Computed values

hexagonal TiSiC₂ (P6₃mc)
functional: r2SCAN
electron band mass: 0.41 m_e

Heusler Co2MnGa (Fm-3m), +2% biaxial strain in the (111) plane, other dimensions held
functional: PET-OMat-S (machine-learned potential)
lowest optical phonon frequency at Γ (imaginary shown as negative): 201.1 cm^-1

orthorhombic Cs₂Rb₂K₃NaS₄ (Fmm2)
functional: r2SCAN
electron band mass: 0.33 m_e

orthorhombic NbInSn (Cmcm)
functional: PBEsol
electronic DOS in a window of about ±0.2 eV centered on the Fermi energy: 0.383 states/eV per atom
G_Hill: 64.07 GPa
VRH Young's modulus: 162.3 GPa
Poisson's ratio νH in the Hill approximation: 0.267
longitudinal wave speed cL in a polycrystal: 4.757 km s⁻¹
speed of sound (shear waves, polycrystal): 2.683 km s⁻¹

orthorhombic In₄PNSb₂ (Amm2)
functional: HSE06
remark: without LO-TO splitting
highest phonon wavenumber at q = 0 (without LO–TO splitting): 427 cm^-1

orthorhombic Mo₂RhCo (Pmmm), +2.4% axial strain in the [001] direction
functional: r2SCAN
longest Co bond length in the first coordination shell: 2.742 Å
⟨ε⊥⟩: -0.556 %

orthorhombic Li₂SOH₂ (Pmn2₁)
functional: r2SCAN
remark: without LO-TO splitting
highest phonon wavenumber at q = 0 (without LO–TO splitting): 3731 cm^-1

rhombohedral BSe (R-3m), +1.6% equibiaxial strain in (0001), other strain components zero
functional: r²SCAN+D3(BJ)
remark: doubtful: a control may not isolate what it is meant to, or may not be quite as described
computed Eg^dir: 2.999 eV

D019 Fe₃Ga, (10-10)-plane biaxial strain: +1.6%
functional: PET-OMat-S (machine-learned potential)
volume per atom: 12.4 A^3/atom
experiment: unstrained Fe3Ga (Pm-3m): volume 12.67 Å³/atom (diffraction)

Li2Ga2SeS3 (C2)
functional: rev-vdW-DF2
formation enthalpy: -1.08 eV per atom

SnTe (Cmc21)
functional: rev-vdW-DF2
volume per atom: 32.2 A^3/atom
experiment: SnTe (Fm-3m): volume 31.55 Å³/atom (diffraction)

trigonal TaNb₂SiC₄ (P3m1), at a pressure of 4.5 GPa
functional: PET-OMat-S (machine-learned potential)
lowest optical phonon frequency at Γ (imaginary shown as negative): 51.34 cm^-1

trigonal InSiTe₃ (P-31m), -2.4% [1-100] uniaxial strain, lateral dimensions fixed
functional: MACE-MPA-0+D3(BJ) (machine-learned potential)
lowest optical phonon frequency at Γ (imaginary shown as negative): 31.45 cm^-1

D022 NbPd₃, shear strain of +3.6% between the [110] and [001] directions
functional: HSE06
remark: without LO-TO splitting
highest phonon wavenumber at q = 0 (without LO–TO splitting): 214 cm^-1

tetragonal K₂TiH₅ (P4/mmm), cell parameters taken from K₂CrH₅
functional: HISS
remark: doubtful: the run may have ended in a false, metastable or unconverged electronic or spin state
computed band gap: 0.00 eV

rhombohedral Li₃AgCl₄ (R3m), (0001)-plane biaxial strain: +1%
functional: PBEsol
computed Eg^dir: 2.608 eV